First-principles data

Experiment gives OsSi (P213) a volume of 13.22 Å³/atom (diffraction). DFT (PBE) gives OsSi (Pm-3m) a volume of 12.9 Å³ per atom.

LAK predicts that α-cesium antimony chloride (P321, #150) (under 8 GPa pressure) has a hole eff. mass (directional harmonic avg.) of 0.778 m_0.